{"compound": "rhombohedral ScCdCsS3", "space_group": "No. 160", "method": "DFT-r2SCAN", "volume [Å³ per atom]": 25.8}
{"compound": "Nd5AgSe8", "space_group": "I-4", "method": "DFT-r2SCAN", "volume [Å³ per atom]": 25.4}
{"compound": "hexagonal TmCsO2", "space_group": "No. 194", "method": "DFT-r2SCAN", "volume [Å³ per atom]": 17.8}
{"compound": "orthorhombic EuSr3O4", "space_group": "No. 65", "method": "DFT-r2SCAN", "volume [Å³ per atom]": 16.9}
{"compound": "PdCl3", "space_group": "P3112", "method": "r²SCAN+rVV10", "volume [Å³ per atom]": 22.1}
{"compound": "rhombohedral Au3Cs3SbAs", "space_group": "No. 160", "method": "r²SCAN+rVV10", "volume [Å³ per atom]": 34.3}
{"compound": "NaCrSe2", "space_group": "R-3m", "method": "DFT-r2SCAN", "volume [Å³ per atom]": 20.7, "measured": "volume = 20.50 Å³/atom (300 K, diffraction)"}
{"compound": "tetragonal Al8LaLi4", "space_group": "No. 139", "method": "DFT-PBE", "volume [Å³ per atom]": 17.4}
{"compound": "monoclinic Os2W3Ta4", "space_group": "No. 12", "method": "DFT-PBE", "volume [Å³ per atom]": 16.6}
{"compound": "trigonal ThTl2Cl6", "space_group": "No. 164", "method": "DFT-PBE", "volume [Å³ per atom]": 36.4}
{"compound": "LaCrSe3", "space_group": "Pnma", "method": "DFT-r2SCAN", "volume [Å³ per atom]": 23.6}
{"compound": "triclinic Cr8O21", "space_group": "No. 1", "method": "r²SCAN+U", "volume [Å³ per atom]": 15.9}
{"compound": "tetragonal AuCe2N2Br", "space_group": "No. 129", "method": "DFT-r2SCAN", "volume [Å³ per atom]": 20.4}
{"compound": "Cu3N", "space_group": "Pm-3m", "method": "r²SCANh", "volume [Å³ per atom]": 13.6, "measured": "volume = 13.87 Å³/atom (diffraction)"}
{"compound": "orthorhombic RuFeO4", "space_group": "No. 65", "method": "r²SCAN+U", "volume [Å³ per atom]": 10.5}
{"compound": "trigonal Mn3OC2N4", "space_group": "No. 164", "method": "DFT-r2SCAN", "volume [Å³ per atom]": 11.1}